Calculated properties

At the SevenNet-0 (machine-learned potential) level, Mo4SSe5Te2 [P3m1] (P3m1 order with 15% unlike pairs) (remark: doubtful: it includes the strain energy of another functional's geometry) shows an energy relative to the P3m1 order with 12% unlike pairs of 2.566 meV/atom.
At the WC level, GaSi2 [P-3m1] (remark: doubtful) shows a density of states within about 0.2 eV of the Fermi level of 0.379 states/eV per atom.
According to PET-MAD-S 1.6 (machine-learned potential), NbSSe [P6_3mc] (remark: doubtful: it includes the strain energy of another functional's geometry) has an energy of formation of -1.1 eV per atom.
At the r²SCAN level, V2AlC MAX phase [P6_3/mmc] (+1% isotropic strain within the (0001) plane) shows a volume of 12 Å³ per atom.
According to GGA-PBE, β-FeB (+2.4% isotropic strain within the (100) plane) has a volume of 8 Å³ per atom. Experimentally, unstrained FeB (Pnma) has a volume of 8.23 Å³/atom (300 K, diffraction).
At the GGA-PBE level, Hf3Ti4N7 [Immm] shows an energy of formation of -1.7 eV per atom.
At the GGA-PBE level, ordered Zr2Al0.5In0.5 [P-6m2] (remark: doubtful: it includes the strain energy of another functional's geometry) shows an energy of formation of -0.3 eV per atom.
At the r²SCAN level, ScBN2 [P3m1] (remark: doubtful) shows a mean electron mass of 0.97 electron masses.
According to MACE-MPA-0 (machine-learned potential), cubic SrHfO3 [Pm-3m] (remark: without LO-TO splitting) has a top optical phonon of 569 cm⁻¹.
According to vdW-DF-C09, Au2Bi2PNCl2 [R3m] (at 3 GPa) has a volume of 22 Å³ per atom.
At the GGA-PBEsol level, TlBiSe2 [R-3m] (+1% biaxial strain in the (0001) plane) shows a lattice constant a of 4.280 Å, a lattice constant c of 21.82 Å, a density of 8.222 g/cm³, a mean distance to the nearest neighbour of 3.015 Å, a shortest distance from Se to its first shell of neighbours of 2.959 Å and a longest distance from Se to its first shell of neighbours of 3.185 Å. In the lab, unstrained TlBiSe2 (R-3m) shows a = 4.25 Å (X-ray diffraction).
At the MACE-MPA-0 (machine-learned potential) level, BaPbTi2O6 [I4mm] (remark: doubtful: it relaxed to a cell whose proportions differ from the given one's by over 8%) shows a volume of 14 Å³ per atom.